Simulation summary

r2SCAN+U gives La2NiInO6 in P-1 a calculated smallest direct gap of 0.55 eV. HSE06 hybrid DFT gives CdPdF4 in No. 140 a calculated smallest direct gap of 3.37 eV. HSE06 hybrid DFT gives BiCd2O2(AsO4) in No. 36 a calculated smallest direct gap of 3.74 eV. HSE06 hybrid DFT predicts that Ag2SnTe2 in No. 194 has a calculated smallest direct gap of 0.73 eV. HSE06 hybrid DFT predicts that Rb2CuScF6 in No. 225 has a calculated smallest direct gap of 4.00 eV. HSE06 hybrid DFT gives TlYS2 in R-3m a calculated smallest direct gap of 3.27 eV and a mass per unit volume of 5.65 g/cm³. HSE06 hybrid DFT predicts that LiMg2HgF6 in No. 148 has a calculated smallest direct gap of 4.90 eV. r2SCAN+U predicts that VClF2 in No. 46 has a calculated smallest direct gap of 1.54 eV. r2SCAN+rVV10 predicts that thallium(I) perrhenate in No. 88 has a calculated smallest direct gap of 3.15 eV. HSE06 hybrid DFT predicts that Ba2FeH6 in No. 225 has a calculated smallest direct gap of 3.48 eV. HSE06 hybrid DFT predicts that LiCu3BrCl3 in R3m has a calculated smallest direct gap of 3.01 eV. HSE06 hybrid DFT predicts that CaGeF6 in R-3 has a calculated smallest direct gap of 8.83 eV, a mass per unit volume of 2.90 g/cm³ and an energy relative to the most stable decomposition products of -60 meV/atom. DFT (PBE) predicts that Mg2MnH7 in No. 15 has a calculated smallest direct gap of 1.85 eV. r2SCAN meta-GGA gives Li2MgZrO4 in I-4m2 a calculated smallest direct gap of 3.87 eV. PBE+U predicts that Ni(OH)F in No. 31 has a calculated smallest direct gap of 3.80 eV. In the lab, CsClO3 (R3m) shows a density of 3.57 g/cm³ (hexagonal, 298 K). HSE06 hybrid DFT gives cesium chlorate in No. 160 a calculated smallest direct gap of 7.20 eV, a mass per unit volume of 3.43 g/cm³ and an energy relative to the most stable decomposition products of 144 meV/atom. Experiment gives Ba3Y4O9 (R3) a band gap of 5.59 eV (powder, diffuse reflectance). r2SCAN meta-GGA gives Ba3Y4O9 in R3 a calculated smallest direct gap of 4.25 eV. HSE06 hybrid DFT gives NaSb4F13 in P1 a calculated smallest direct gap of 5.96 eV. r2SCAN+rVV10 predicts that potassium tetrabromozincate in No. 4 has a calculated smallest direct gap of 4.34 eV. HSE06 hybrid DFT gives cristobalite-like boron phosphate a calculated smallest direct gap of 9.76 eV. As measured, B2O3 (Cmc21) has a density of 3.11 g/cm³ (B2O3-II). r2SCAN0 predicts that β-boric oxide has a calculated smallest direct gap of 12.24 eV, a mass per unit volume of 3.16 g/cm³ and an energy relative to the most stable decomposition products of -1966 meV/atom. r2SCAN+rVV10 predicts that Be11CP6 in No. 1 has a calculated smallest direct gap of 1.84 eV. DFT (PBE) gives cubic cesium strontium chloride a calculated smallest direct gap of 5.17 eV. HSE06 hybrid DFT gives Li3YCl6 in No. 146 a calculated smallest direct gap of 6.61 eV. r2SCAN meta-GGA gives sulfuric acid in No. 15 a calculated smallest direct gap of 7.24 eV. r2SCAN+rVV10 gives HgIn2SeS3 in No. 11 a calculated smallest direct gap of 0.53 eV. r2SCAN meta-GGA predicts that ordered RuSn0.25Si0.75 in No. 146 (no spin) has a calculated smallest direct gap of 0.24 eV. HSE06 hybrid DFT predicts that GeS2OF6 in No. 1 has a calculated smallest direct gap of 4.40 eV. r2SCAN+U gives nickel metaborate in No. 5 a calculated smallest direct gap of 3.44 eV. HSE06 hybrid DFT predicts that PbZr3O8 in P1 has a calculated smallest direct gap of 3.44 eV. HSE06 hybrid DFT gives LiHoS2 in No. 166 (remark: 4f levels left out) a calculated smallest direct gap of 3.90 eV. HSE06 hybrid DFT gives CsK2Cu3P2 in R-3m a calculated smallest direct gap of 1.99 eV.